## CoPtCu (space group P3m1)
MACE-MPA-0 (machine-learned potential) results
remark: not the ground state
shear modulus (Hill average): 73.47 GPa
Young's modulus (Hill average): 194.6 GPa
elastic constant C11: 319.3 GPa
elastic constant C12: 138.0 GPa
elastic constant C13: 109.9 GPa
elastic constant C33: 305.9 GPa

## zinc-blende GaSb (space group F-43m)
PBE+D3 results
volume: 29.6 Å³ per atom

## Al3NPAs (space group P3m1), uniaxial strain ε = -0.75% along [0001]
DFT-PBE results
mean transverse strain: 0.230 %

## LaYO3 (lanthanum yttrium oxide) (space group P3m1), uniaxial strain ε = +1.2% along [1-100]
DFT-PBE results
static permittivity: 24.4
experiment: LaYO3 (Pnma): static permittivity = 29 (film, La2O3 and Y2O3 combined 1:1)

## ordered Mg0.5Cd0.5In2S4 (space group F-43m)
HSE06@PBE results
computed smallest direct gap: 2.474 eV

## SnGeTe2 (space group R-3m), -2% biaxial strain in the (11-20) plane
DFT-PBEsol results
energy relative to the unstrained cell: 8.081 meV/atom
mean in-plane stress, positive in tension: -2.350 GPa

## NiCu7 (space group Cmmm)
DFT-PBE results
lattice constant a: 5.115 Å
lattice constant b: 7.162 Å
lattice constant c: 5.114 Å
density: 8.926 g/cm³
mean distance to the nearest neighbour: 2.541 Å

## RuCo2NiSi8 (space group P2/m)
revTPSS results
remark: doubtful: it includes the strain energy of another functional's geometry
energy of formation: -0.46 eV per atom

## CuOsCa2O6 (space group Fm-3m), lattice parameters set to LiOsCa2O6 values
rVV10 results
density of states within about 0.2 eV of the Fermi level: 0.502 states/eV per atom
spin polarisation near the Fermi level: 34.67 %
largest spin moment on one atom: 0.811 μB

## Li3VS4 (space group P-43m)
PET-OMat-S (machine-learned potential) results
bulk modulus: 12 GPa

## WHfS2Se2 (space group P-6m2)
DFT (LDA) results
energy of formation: -0.96 eV per atom

## BaLiTeF (space group P4/nmm)
PET-MAD-S 1.6+D3(BJ) (machine-learned potential) results
elastic constant C44: 31.33 GPa
Poisson's ratio (Hill average): 0.236
longitudinal speed of sound in a polycrystal: 3.857 km/s
transverse speed of sound in a polycrystal: 2.267 km/s
elastic Debye temperature: 258.6 K

## Ta2W (space group Fmmm), -0.75% uniaxial strain along [100]
PBEsol+SOC results
density of states within about 0.2 eV of the Fermi level: 0.923 states/eV per atom
mean Fermi velocity: 5.508 10⁵ m/s

## VWO5 (space group I4mm), pressurized to 3 GPa
DFT-PBE results
volume: 16.5 Å³ per atom

## CoCuSi4 (space group R-3m), pressurized to 8 GPa
DFT-PBEsol results
lattice constant a: 3.795 Å
lattice constant c: 18.48 Å
density: 5.074 g/cm³
mean distance to the nearest neighbour: 2.277 Å
shortest distance from Co to its first shell of neighbours: 2.242 Å
longest distance from Co to its first shell of neighbours: 2.296 Å

## VCr2Re9B4 (space group Amm2)
DFT-PBE results
energy of formation: -0.24 eV per atom

## ordered Hf0.25Ti0.75O2 (space group Cm), -2% (100) biaxial strain
DFT-PBEsol results
longest distance from Ti to its first shell of neighbours: 2.332 Å
strain normal to the (100) plane: 2.417 %

## rhombohedral bismuth ferrite, -0.5% (0001) biaxial strain
SevenNet-l3i5 (machine-learned potential) results
volume: 12.9 Å³ per atom
experiment: unstrained BiFeO3 (R3c): volume = 12.40 Å³/atom (10 K, diffraction)

## HfSi2O6 (space group C222)
DFT-PBE results
computed smallest direct gap: 5.226 eV

## rock-salt calcium telluride (space group Fm-3m)
hybrid DFT (HSE06) results
computed smallest direct gap: 3.505 eV

## zinc-blende iron mononitride
DFT-PBEsol results
lattice constant a: 4.187 Å
density: 6.320 g/cm³
mean distance to the nearest neighbour: 1.813 Å
shortest distance from Fe to its first shell of neighbours: 1.813 Å
longest distance from Fe to its first shell of neighbours: 1.813 Å
experiment: a = 4.307 Å (diffraction)

## rock-salt CdTe (space group Fm-3m), -4.5% biaxial strain in the (001) plane
MACE-MPA-0 (machine-learned potential) results
volume: 27.5 Å³ per atom
experiment: unstrained CdTe (F-43m): volume = 34.01 Å³/atom (diffraction)

## Pd3Zn3Al2 (space group Pmm2), pressurized to 12 GPa
DFT-PBE results
lattice constant a: 4.168 Å
lattice constant b: 5.498 Å
lattice constant c: 4.760 Å
density: 8.668 g/cm³
mean distance to the nearest neighbour: 2.614 Å
shortest distance from Pd to its first shell of neighbours: 2.613 Å

## WS2 (space group P63/mmc), +3.6% biaxial strain in the (0001) plane, other dimensions held
GFN1-xTB (tight binding) results
energy relative to the unstrained cell: 31.42 meV/atom
mean in-plane stress, positive in tension: 7.649 GPa